Simulation summary

At the r²SCAN level, W₂MgO₆ in P4₂/mnm shows a volume of 10.9 Å³ per atom. At the r²SCAN level, RaNaSF in R3̄m shows a volume of 25.8 Å³ per atom. According to r²SCAN+rVV10, Rb2Y2SnSe5 in P21/m has a volume of 32.7 Å³ per atom. At the r²SCAN+rVV10 level, Yb₂CsBr₅ in I4/mcm shows a volume of 31.1 Å³ per atom. At the r²SCAN+U level, MnWI5 in Ama2 shows a volume of 46.6 Å³ per atom. At the r²SCAN level, Cs2CuBeF6 in Pc shows a volume of 18.8 Å³ per atom. At the r²SCAN level, SrLi₆ON₂ in P6̄m2 shows a volume of 10.3 Å³ per atom. At the r²SCAN level, La3HgN in Imma shows a volume of 26.6 Å³ per atom. At the r²SCAN+rVV10 level, RbOH·4H₂O in Cmm2 shows a volume of 8.0 Å³ per atom. According to PBE+D3, N2S3Cl2 in P21 has a volume of 22.1 Å³ per atom. According to r²SCAN, Li₂PtO₃ (lithium platinate) in C2/m (ISPIN = 1) has a volume of 9.4 Å³ per atom. At the r²SCAN+rVV10 level, Ca₃SbCl₉ in Pm3̄m shows a volume of 23.9 Å³ per atom. According to HSE06, NaLaS₂ (sodium lanthanum disulfide) in Cmmm has a volume of 25.3 Å³ per atom. At the r²SCAN level, TiLi₃RbO₄ in P1̄ shows a volume of 12.8 Å³ per atom. According to PBE, half-Heusler SnPtZr has a volume of 22.0 Å³ per atom. At the r²SCAN level, MnCdSe₂ in P3m1 shows a volume of 27.0 Å³ per atom. At the r²SCAN+rVV10 level, ScHoO₂Br₂ in Amm2 shows a volume of 19.8 Å³ per atom. At the r²SCAN+rVV10 level, InLiRb₂I₆ in R3̄ shows a volume of 39.2 Å³ per atom. Measurements on LiFe(PO4)(OH) (P-1) find a volume of 9.72 Å³/atom (diffraction). According to r²SCAN+rVV10, LiFe(PO₄)(OH) (lithium iron phosphate hydroxide) in P1̄ has a volume of 9.6 Å³ per atom. According to r²SCAN, Al₄Cr in I4/m has a volume of 15.0 Å³ per atom. Experimentally, Li2MnSiO4 (Pmn21) has a volume of 10.52 Å³/atom (295 K, diffraction). At the r²SCAN+U level, Li₂MnSiO₄ (dilithium manganese silicate) in I4̄ shows a volume of 10.6 Å³ per atom. According to PBE, Ni₅P in Cmcm has a volume of 11.0 Å³ per atom. At the r²SCAN level, WTi₃C₄ in Pm3̄m shows a volume of 10.1 Å³ per atom. In experiments on RhLuGe (Pnma), the volume is 17.73 Å³/atom (diffraction). According to r²SCAN, RhLuGe in P6̄2m has a volume of 17.6 Å³ per atom.